At the MACE-MPA-0 (machine-learned potential) level, Co6 Ge4 Hf1 Si2 (P-6m2) (biaxially strained by -2% in the (11-20) plane) shows a strain-induced change in total energy of 13.55 meV per atom and an average in-plane normal stress (+ tensile, − compressive) of -8.721 GPa.
According to SevenNet-l3i5 (machine-learned potential), NaLiTe2 (P3m1) has a formation energy per atom of -0.68 eV atom⁻¹.
At the r²SCAN+rVV10 level, ordered MoS0.25Se0.25Te1.5 (P3m1) (biaxially strained by -1.6% in the (0001) plane) shows a strain component in the direction normal to (0001) of 0.819 %.
According to HSE06@PBE, a sheet of B3 N1 P2 has a calculated smallest direct gap of 1.515 eV.
According to GGA-PBEsol, rutile HfO2 (P42/mnm) has a single-crystal elastic constant C33 of 473.6 GPa, a single-crystal elastic constant C44 of 102.7 GPa and a Poisson's ratio (Hill) of 0.299. When HfO2 (phase not stated) is measured, the Poisson's ratio is 0.25 (bulk value).
According to r²SCAN+D3(BJ), ordered SnPtS3.5Se0.5 (Cm) (+3% uniaxial deformation along [100], cell otherwise fixed) has a calculated band-gap energy of 1.36 eV.
At the GFN1-xTB (tight binding) level, a sheet of Nb1 S1 Se1 (biaxial strain ε_∥ = -0.75%) shows an average DOS within approximately ±0.2 eV of the Fermi level of 1.518 states/eV per atom, a strain-induced change in total energy of 0.551 meV per atom and an average in-plane stress σ_2D (+ tensile, − compressive) of -0.530 N/m.
According to GGA-PBEsol, ordered Ge0.75Si0.25 (P-4m2) has a formation energy per atom of 0.01 eV atom⁻¹.
According to PBE0, ordered Bi2S1.5Te1.5 (R3m) (biaxially strained by -0.5% in the (0001) plane) has a calculated smallest direct gap of 1.188 eV. In experiments on unstrained Bi2S1.5Te1.5 (alloy, R-3m), the band gap is 0.2 eV (ARPES at 10-80 K).
According to GGA-PBEsol, a sheet of Hf1 O3 Te1 Zr1 (-1% uniaxial strain along the shortest lattice vector) (remark: doubtful) has an ionization potential (IP) of 5.18 eV.
According to PBE+U, Al3 Eu5 Ga2 Sn1 (P-6m2) has a length of lattice vector a of 5.719 angstrom and a lattice constant c of 10.59 angstrom.
At the r2SCAN meta-GGA level, O13 Pb4 Sb2 Zr2 (Imm2) shows an atomic volume of 14.6 Å3/atom.